With GGA-PBEsol, we obtain for Au2AgSn (P-6m2) a single-crystal elastic constant C44 of 27.57 GPa.
Calculations on PtCuAl2 (P3m1) with PET-MAD-S 1.6 (machine-learned potential) yield a single-crystal elastic constant C44 of 54.40 GPa, a ν (Hill average) of 0.325, a polycrystalline longitudinal sound velocity of 4.600 km/s, a speed of sound (shear waves, polycrystal) of 2.342 km/s and an elastic-constant Debye temperature TD of 320.4 K.
With PET-OMAD-S (machine-learned potential), we obtain for RuCoNiAl3 (P4mm) a single-crystal elastic constant C44 of 118.8 GPa, a ν (Hill average) of 0.272, a polycrystalline longitudinal sound velocity of 6.689 km/s, a speed of sound (shear waves, polycrystal) of 3.745 km/s and an elastic-constant Debye temperature TD of 540.5 K.
With GGA-PBEsol, we obtain for Ir2Sb (Fm-3m) a single-crystal elastic constant C44 of 63.71 GPa, a direction-averaged Drude plasma frequency of 6.803 eV, a directionally averaged resistivity–mean free path product of 10.55 10⁻¹⁶ Ω m², a ν (Hill average) of 0.359, a polycrystalline longitudinal sound velocity of 4.476 km/s and a speed of sound (shear waves, polycrystal) of 2.101 km/s.
Calculations on bcc Na (at p = 4 GPa) with GGA-PBEsol yield a single-crystal elastic constant C44 of 10.38 GPa and a ν (Hill average) of 0.392. Experiment gives Na (bcc, Im-3m) at ambient pressure a C44 of 4.34 GPa (single crystal, 299 K, adiabatic) and a Poisson's ratio of 0.34 (298 K, annealed).
Calculations on wurtzite InN ((0001)-plane biaxial strain: -1.2%) with GGA-PBEsol yield a single-crystal elastic constant C44 of 45.68 GPa, an energy difference ΔE with respect to the unstrained lattice of 3.826 meV per atom, an average in-plane stress (tensile positive) of -3.130 GPa, a ν (Hill average) of 0.336, a polycrystalline longitudinal sound velocity of 5.546 km/s and a speed of sound (shear waves, polycrystal) of 2.755 km/s. Measurements on InN (P63mc) find a C44 of 55 GPa (film, grazing-incidence inelastic x-ray scattering).
With PET-OMAD-S (machine-learned potential), we obtain for Sr2Bi (I4/mmm) a single-crystal elastic constant C44 of 17.85 GPa, a ν (Hill average) of 0.193, a polycrystalline longitudinal sound velocity of 3.054 km/s, a speed of sound (shear waves, polycrystal) of 1.883 km/s and an elastic-constant Debye temperature TD of 184.2 K.
Calculations on rock-salt LaTe (Fm-3m) with GGA-PBEsol yield a single-crystal elastic constant C44 of 8.07 GPa, a direction-averaged Drude plasma frequency of 4.975 eV, a directionally averaged resistivity–mean free path product of 13.69 10⁻¹⁶ Ω m² and a ν (Hill average) of 0.332.
With SevenNet-0 (machine-learned potential), we obtain for PtCoNiAl3 (P4mm) a single-crystal elastic constant C44 of 40.86 GPa, a ν (Hill average) of 0.425, a polycrystalline longitudinal sound velocity of 4.915 km/s, a speed of sound (shear waves, polycrystal) of 1.777 km/s and an elastic-constant Debye temperature TD of 256.5 K.
Calculations on WMoC (P3m1) with PET-OMat-S (machine-learned potential) yield a single-crystal elastic constant C44 of 127.2 GPa, a ν (Hill average) of 0.286, a polycrystalline longitudinal sound velocity of 6.029 km/s, a speed of sound (shear waves, polycrystal) of 3.302 km/s and an elastic-constant Debye temperature TD of 470.6 K.
With PET-OMAD-S (machine-learned potential), we obtain for anti-CdCl2-type Cs2O (at p = 3 GPa) a single-crystal elastic constant C44 of 22.70 GPa, a ν (Hill average) of 0.236, a polycrystalline longitudinal sound velocity of 2.975 km/s, a speed of sound (shear waves, polycrystal) of 1.750 km/s and an elastic-constant Debye temperature TD of 191.5 K.
Calculations on TiRhCoAl (P4mm) with PET-OMat-S (machine-learned potential) yield a single-crystal elastic constant C44 of 85.44 GPa, a ν (Hill average) of 0.325, a polycrystalline longitudinal sound velocity of 5.991 km/s, a speed of sound (shear waves, polycrystal) of 3.052 km/s and an elastic-constant Debye temperature TD of 428.1 K.
Calculations on RbO3Br (R3m) with GGA-PBEsol yield a single-crystal elastic constant C44 of 13.38 GPa, a ν (Hill average) of 0.228, a polycrystalline longitudinal sound velocity of 3.018 km/s, a speed of sound (shear waves, polycrystal) of 1.791 km/s and an elastic-constant Debye temperature TD of 226.4 K.
Calculations on TiVC (R3m) with MACE-MPA-0 (machine-learned potential) yield a single-crystal elastic constant C44 of 16.41 GPa, a ν (Hill average) of 0.409, a polycrystalline longitudinal sound velocity of 6.531 km/s, a speed of sound (shear waves, polycrystal) of 2.568 km/s and an elastic-constant Debye temperature TD of 378.6 K.
Calculations on rock-salt ZrC (at p = 3 GPa) with GGA-PBEsol yield a single-crystal elastic constant C44 of 158.1 GPa, a ν (Hill average) of 0.213, a polycrystalline longitudinal sound velocity of 8.430 km/s, a speed of sound (shear waves, polycrystal) of 5.090 km/s and an elastic-constant Debye temperature TD of 720.2 K. In the lab, ZrC (Fm-3m) at ambient pressure shows a longitudinal speed of sound of 8.24 km/s (298 K). In the lab, ZrC (NaCl type, Fm-3m) at ambient pressure shows a Debye temperature of 690 K (from elastic constants). In the lab, ZrC (cubic, Fm-3m) at ambient pressure shows a C44 of 159.3 GPa (single crystal, 298 K) and a Poisson's ratio of 0.196 (polycrystal, 293 K).
Calculations on Cu2InGaO4 (R-3m) with PET-OMat-S+D3(BJ) (machine-learned potential) yield a single-crystal elastic constant C44 of 16.02 GPa, a ν (Hill average) of 0.376, a polycrystalline longitudinal sound velocity of 5.465 km/s, a speed of sound (shear waves, polycrystal) of 2.438 km/s and an elastic-constant Debye temperature TD of 352.9 K.
With GGA-PBEsol, we obtain for B2 TaMo (using the WMo cell parameters) a single-crystal elastic constant C44 of 92.09 GPa, a ν (Hill average) of 0.339, a polycrystalline longitudinal sound velocity of 5.505 km/s, a speed of sound (shear waves, polycrystal) of 2.716 km/s and an elastic-constant Debye temperature TD of 364.0 K.
Calculations on RhCuAl2 (P4/mmm) with PET-OMAD-S (machine-learned potential) yield a single-crystal elastic constant C44 of 103.9 GPa, a ν (Hill average) of 0.317, a polycrystalline longitudinal sound velocity of 5.823 km/s, a speed of sound (shear waves, polycrystal) of 3.017 km/s and an elastic-constant Debye temperature TD of 427.6 K.
With GGA-PBEsol, we obtain for rock-salt BaS (Fm-3m) a single-crystal elastic constant C44 of 18.48 GPa, a ν (Hill average) of 0.261, a polycrystalline longitudinal sound velocity of 4.308 km/s, a speed of sound (shear waves, polycrystal) of 2.451 km/s and an elastic-constant Debye temperature TD of 255.8 K.
With GGA-PBEsol, we obtain for face-centered cubic Rh (at p = 15 GPa) a single-crystal elastic constant C44 of 251.9 GPa, a ν (Hill average) of 0.268, a polycrystalline longitudinal sound velocity of 6.985 km/s, a speed of sound (shear waves, polycrystal) of 3.934 km/s and an elastic-constant Debye temperature TD of 555.1 K. When Rh (Fm-3m) at ambient pressure is measured, the C44 is 184 GPa (single crystal) and the transverse speed of sound is 3470 m/s, or 3.47 km/s. When Rh (fcc, Fm-3m) at ambient pressure is measured, the Poisson's ratio is 0.26, the longitudinal speed of sound is 6190 m/s (293 K) and the Debye temperature is 480 K.
Calculations on MgCdSe2 (P3m1) with PET-OMAD-S (machine-learned potential) yield a single-crystal elastic constant C44 of 11.09 GPa, a ν (Hill average) of 0.377, a polycrystalline longitudinal sound velocity of 3.779 km/s, a speed of sound (shear waves, polycrystal) of 1.679 km/s and an elastic-constant Debye temperature TD of 187.6 K.
With GGA-PBEsol, we obtain for B2 MgAg (Pm-3m) (at p = 2.5 GPa) a single-crystal elastic constant C44 of 61.78 GPa, a ν (Hill average) of 0.317, a polycrystalline longitudinal sound velocity of 4.522 km/s, a speed of sound (shear waves, polycrystal) of 2.339 km/s and an elastic-constant Debye temperature TD of 302.4 K. When MgAg (Pm-3m) at ambient pressure is measured, the C44 is 47.55 GPa (single crystal, 300 K, ultrasonic pulse-echo).
Calculations on In2GaAs2Sb (I-4m2) with MACE-MPA-0 (machine-learned potential) yield a single-crystal elastic constant C44 of 30.45 GPa, a ν (Hill average) of 0.311, a Vickers hardness HV from an empirical formula of 3.171 GPa, a polycrystalline longitudinal sound velocity of 3.801 km/s, a speed of sound (shear waves, polycrystal) of 1.990 km/s and an elastic-constant Debye temperature TD of 213.8 K.
With GGA-PBEsol, we obtain for ScCuSn (F-43m) a single-crystal elastic constant C44 of 59.40 GPa, a ν (Hill average) of 0.246, a polycrystalline longitudinal sound velocity of 5.155 km/s, a speed of sound (shear waves, polycrystal) of 2.992 km/s and an elastic-constant Debye temperature TD of 368.0 K.
With GGA-PBEsol, we obtain for Li2AgAl (F-43m) a single-crystal elastic constant C44 of 53.09 GPa, a ν (Hill average) of 0.268, a polycrystalline longitudinal sound velocity of 4.891 km/s, a speed of sound (shear waves, polycrystal) of 2.752 km/s and an elastic-constant Debye temperature TD of 369.6 K.
With PET-OMat-S (machine-learned potential), we obtain for omega-Ti a single-crystal elastic constant C44 of 49.07 GPa, a ν (Hill average) of 0.252, a polycrystalline longitudinal sound velocity of 6.400 km/s, a speed of sound (shear waves, polycrystal) of 3.685 km/s and an elastic-constant Debye temperature TD of 472.4 K. Experiment gives Ti (P6/mmm) a C44 of 70.5 GPa (300 K, measured polycrystal stiffness). Experiment gives Ti (P63/mmc) a Poisson's ratio of 0.321 (isotropic), a longitudinal speed of sound of 6130 m/s (293 K) and a Debye temperature of 420 K (compiled low-temperature limit). Experiment gives Ti (hcp, P63/mmc) a transverse speed of sound of 3092 m/s, or 3.092 km/s (polycrystal).
With PET-OMat-S (machine-learned potential), we obtain for HfNbTiN3 (I4mm) a single-crystal elastic constant C44 of 71.44 GPa, a ν (Hill average) of 0.301, a polycrystalline longitudinal sound velocity of 6.765 km/s, a speed of sound (shear waves, polycrystal) of 3.610 km/s and an elastic-constant Debye temperature TD of 541.2 K.
Calculations on CaPd2Ge2 (I4/mmm) with PET-OMAD-S (machine-learned potential) yield a single-crystal elastic constant C44 of 33.78 GPa, a ν (Hill average) of 0.357, a polycrystalline longitudinal sound velocity of 4.263 km/s, a speed of sound (shear waves, polycrystal) of 2.012 km/s and an elastic-constant Debye temperature TD of 255.5 K. Experiment gives it a Debye temperature of 259 K (ThCr2Si2-type tetragonal, single crystal, calorimetric, low-temperature heat capacity).
With GGA-PBE, we obtain for HfNiGe (F-43m) a single-crystal elastic constant C44 of 84.89 GPa, a ν (Hill average) of 0.260, a polycrystalline longitudinal sound velocity of 4.981 km/s, a speed of sound (shear waves, polycrystal) of 2.838 km/s and an elastic-constant Debye temperature TD of 366.0 K.
Calculations on InAl2P2As (I-4m2) with PET-OMAD-S (machine-learned potential) yield a single-crystal elastic constant C44 of 44.87 GPa, a ν (Hill average) of 0.292, a Vickers hardness HV from an empirical formula of 5.196 GPa, a polycrystalline longitudinal sound velocity of 5.624 km/s, a speed of sound (shear waves, polycrystal) of 3.045 km/s and an elastic-constant Debye temperature TD of 356.8 K.
Calculations on AlB2-type TiB2 with PET-OMAD-S (machine-learned potential) yield a single-crystal elastic constant C44 of 238.9 GPa, a ν (Hill average) of 0.118, a polycrystalline longitudinal sound velocity of 11.17 km/s, a speed of sound (shear waves, polycrystal) of 7.354 km/s and an elastic-constant Debye temperature TD of 1180 K. Experimentally, it has a C44 of 260 GPa (single crystal, dynamic resonance), a Poisson's ratio of 0.11 (polycrystal), a longitudinal speed of sound of 10850 m/s (ceramic, ultrasonic), a transverse speed of sound of 7431 m/s (ceramic) and a Debye temperature of 807 K (calorimetric, low-temperature heat capacity).
Calculations on CsCl-type LaCd (at p = 2 GPa) with GGA-PBEsol yield a single-crystal elastic constant C44 of 40.13 GPa and a ν (Hill average) of 0.356.